PBEsol+DMFT at 600 K, paramagnetic predicts that spinel Cr<sub>2</sub>MnO<sub>4</sub> (double counting: following, kelvin: 600) has a paramagnetic DFT+DMFT gap of 2.8 eV, a max. long-lived local moment m<sub>z</sub> (DMFT, PM phase) of 4.8 μB and a largest equal-time local moment ⟨m_z²⟩^(1/2) from dynamical mean-field theory (DMFT) of 4.83 μB. As measured, Cr2MnO4 (Fd-3m) has a band gap of 2.5 eV (single crystal, 10 K, optical conductivity onset from reflectivity).

r2SCAN+U predicts that AlFeLa<sub>2</sub>O<sub>6</sub> (No. 65) has a maximum on-site magnetic moment of 3.89 μB, a net magnetization of 0.00 T and an E(lowest non-FM order) − E(FM) of -186 meV per magnetic atom.

r²SCAN predicts that C14 Ni<sub>3</sub>W<sub>2</sub>Si has a shear modulus G of 160 GPa and a Young's modulus of elasticity of 405 GPa.

PBE predicts that Ni<sub>12</sub>ZrB<sub>6</sub> (No. 166) has a magnetization M of 0.00 μB/atom.

r²SCAN predicts that Fe<sub>3</sub>TlNa<sub>2</sub>O<sub>6</sub> (No. 1) has a maximum on-site magnetic moment of 3.55 μB, a net magnetization of 0.00 T and an E(lowest non-FM order) − E(FM) of -364 meV per magnetic atom.

evGW0 gives Na<sub>2</sub>C<sub>2</sub> (No. 142) a computed bandgap energy of 6.29 eV.

r2SCAN+rVV10 gives Mn<sub>2</sub>BaAs<sub>2</sub> (No. 139) an enthalpy of formation of -1.00 eV/atom.

r2SCAN+rVV10 gives Bi<sub>2</sub>Ni (No. 62) a D<sub>calc</sub> of 11.30 g cm⁻³, an energy above the convex hull of competing phases of 13 meV per atom, an atomisation energy per atom of 3.32 eV/atom and a DOS(E<sub>F</sub>) of 0.44 per eV per atom.

r²SCAN gives MnF<sub>4</sub> (No. 109) a computed bandgap energy of 2.19 eV.

r²SCAN gives Sn<sub>3</sub>Pt<sub>2</sub>La<sub>3</sub> (No. 174) a D<sub>calc</sub> of 9.09 g cm⁻³, an energy above the convex hull of competing phases of 85 meV per atom, an atomisation energy per atom of 5.13 eV/atom and a DOS(E<sub>F</sub>) of 0.27 per eV per atom.

r²SCAN gives AlInAu<sub>2</sub>Th<sub>2</sub> (No. 115) a D<sub>calc</sub> of 10.42 g cm⁻³ and an atomisation energy per atom of 4.79 eV/atom.

r2SCAN+rVV10 predicts that Cs2PdI6 (Fm-3m) has a D<sub>calc</sub> of 5.23 g cm⁻³, an energy above the convex hull of competing phases of -27 meV per atom and an atomisation energy per atom of 2.58 eV/atom.

r2SCAN+rVV10 predicts that Ba<sub>5</sub>PHF<sub>8</sub> (No. 99) has a magnetization M of 0.00 μB/atom.

r²SCAN gives BeNi<sub>3</sub>Mg<sub>2</sub> (No. 166) a volume of 12.3 Å3/atom.

r2SCAN+rVV10 gives CdNiC<sub>2</sub>N<sub>2</sub> (No. 157) an energy above the convex hull of competing phases of 400 meV per atom.

r2SCAN+rVV10 gives monoclinic GeAs a volume of 23.6 Å3/atom.

constrained RPA (on PBEsol's bands without spin) predicts that Rb2CuCl4 (Cmce) has a cRPA Hubbard U for the frontier d bands of 2.0 eV, a cRPA U/W ratio of the frontier d bands of 3.39 and an energy cost of moving an electron between two ions divided by the hopping broadening of its orbitals of 4.01.

r²SCAN gives Ru<sub>3</sub>YB<sub>2</sub> (No. 191) a volume of 13.1 Å3/atom. In the lab, Ru3YB2 (P6/mmm) shows a volume of 13.13 Å³/atom (diffraction).

r²SCAN gives CoKO<sub>2</sub> (No. 33) a magnetization M of 0.00 μB/atom.

r²SCAN gives Fe<sub>4</sub>HfSi<sub>2</sub> (No. 58) a compression modulus of 165 GPa.

r²SCAN gives Na<sub>2</sub>Cs (No. 140) a magnetization M of 0.00 μB/atom.

r²SCAN gives Ba3RhO5 (P4/mmm) (remark: the magnetic order is undecided) a maximum on-site magnetic moment of 0.57 μB, a net magnetization of 0.00 T, a Fermi-level spin polarization magnitude of 0.0 % and an E(lowest non-FM order) − E(FM) of -1 meV per magnetic atom.

G0W0@r2SCAN (with r2SCAN's spin-orbit coupling added) gives PdCl2 (C2/m) a computed spin-orbit-corrected G0W0 minimum direct gap of 2.81 eV and a computed ΔE<sub>g</sub> (direct minus fundamental, SOC-corrected G0W0) of 0.27 eV.

r2SCAN+rVV10 gives TaLi<sub>3</sub>S<sub>4</sub> (No. 215) a volume of 27.0 Å3/atom.